Calculated properties

* ordered Al0.75Ga0.25Sb0.5As0.5 in Fmm2, orthorhombic, (001)-plane biaxial strain: +1.6%: HSE06@PBE calculated band gap 1.02 eV
* ZnSnO2 in I4mm, tetragonal: LAK calculated band gap 1.71 eV
* InGaAl5As7 in Cm, monoclinic, +1% uniaxial deformation along [010]: PBE calculated band gap 1.06 eV
* PbSiAs2 in R3m, rhombohedral: SCAN calculated band gap 0.00 eV
* Bi2Te3 in R-3m, rhombohedral, pressure: 4.5 GPa: HSE06 calculated band gap 0.54 eV; vs measured: Bi2Te3 (R-3m) at ambient pressure: band gap 0.15 eV (0 K)
* CdPTe3 in C2/m, monoclinic: HSE06@PBE calculated band gap 0.90 eV
* LuAlO3 in P63/mmc, -1.5% biaxial strain in the (10-10) plane, other dimensions held: HSE06@PBE calculated band gap 5.69 eV
* 3C-SiC in F-43m, cubic, -0.5% uniaxial deformation along [001]: GW (G0W0@LDA) calculated band gap 2.19 eV; vs measured: unstrained SiC (3C, F-43m): band gap 2.3 eV (indirect)
* FePd2Ni3 in P4mm, tetragonal: r2SCAN calculated band gap 0.00 eV
* WMoS2Se2 in Pm, -3% biaxial strain in the (001) plane: GW (G0W0@PBE) (remark: doubtful) calculated band gap 1.21 eV; vs measured: WMoS2Se2 (alloy, P63/mmc): optical gap 1.74 eV (nanostructure, UV-Vis absorbance)
* zinc-blende ZnSe in F-43m, cubic: PBEsol0 calculated band gap 2.52 eV; vs measured: band gap 2.8 eV (bulk)
* CuAu-ordered In0.5Ga0.5Sb, sheared by +3.6% between the [110] and [001] axes: PBE calculated band gap 0.00 eV; vs measured: unstrained In0.5Ga0.5Sb (alloy, F-43m): band gap 0.34 eV
* EuPbTe2 in R-3m, rhombohedral: PBE (remark: doubtful: the gap is so narrow that the bands may be crossed or inverted) calculated band gap 0.09 eV
* In5AlN6 in R3: PBEsol calculated band gap 0.25 eV
* ordered Ta0.25Nb0.75P in C2/m, monoclinic: r2SCAN calculated band gap 0.00 eV
* Al2ScInN4 in P2/m, +2.4% uniaxial strain along [001]: PBE0 calculated band gap 3.68 eV
* hexagonal Gd2O3: PBE0 calculated band gap 6.20 eV; vs measured: Gd2O3 (bixbyite, Ia-3): band gap 5.3 eV
* Al4Te2SeS in P3m1, at 4 GPa: GW (G0W0@PBEsol) calculated band gap 1.19 eV
* MnFeNi2 in Cmmm, orthorhombic, under biaxial strain of +2.4% in the (100) plane, other dimensions fixed: PBEsol calculated band gap 0.00 eV
* NbWTa2S3Te3Se2 in P3m1, trigonal, under biaxial strain of -3% in the (0001) plane, other dimensions fixed: r2SCAN calculated band gap 0.00 eV
* wurtzite CdSe in P63mc, hexagonal: r2SCAN0 calculated band gap 2.42 eV; vs measured: band gap 1.74 eV (300 K)
* LuTaO4 in P-4m2, tetragonal, pressure: 15 GPa: PBEsol calculated band gap 1.92 eV
* ordered MoSe0.75Te1.25 in P3m1, trigonal, sheared by +1.12% between the [1-100] and [0001] axes: GLLB-SC calculated band gap 0.21 eV
* NaAgIn2S4 in C2/m, monoclinic, pressure: 2 GPa: HSE06@PBE calculated band gap 2.06 eV
* ordered Si0.375Ge0.625 in P-43m, cubic: PBE0@PBE calculated band gap 1.44 eV
* anatase-type SnO2 in I41/amd, tetragonal: GW (G0W0@PBE) calculated band gap 2.69 eV; vs measured: SnO2 (tetragonal, P42/mnm): band gap 3.6 eV
* ordered Ga0.75Al0.25N in P-43m, cubic, -0.5% uniaxial deformation along [111]: optB88-vdW calculated band gap 2.39 eV; vs measured: Ga0.75Al0.25N (alloy, P63mc): band gap 3.95 eV (film, 106 nm, 300 K, spectroscopic ellipsometry)
* MgZn2O3 in P3m1, trigonal, (0001)-plane biaxial strain: +0.75%: HSE06@PBE calculated band gap 2.92 eV; vs measured: MgZn2O3 (alloy, P63mc): band gap 3.99 eV (film, optical transmission)
* ordered Sc0.25In0.5Al0.25N in C2, monoclinic: PBE0 calculated band gap 3.23 eV
* TiSiO4 in Pnc2, orthorhombic, (001)-plane biaxial strain: -3%: RPBE calculated band gap 2.50 eV
* RbGeI3 in Pm-3m: HSE06@PBE calculated band gap 1.13 eV
* NiSi2 in Fm-3m, -2.4% biaxial strain in the (110) plane, other dimensions held: PBEsol calculated band gap 0.00 eV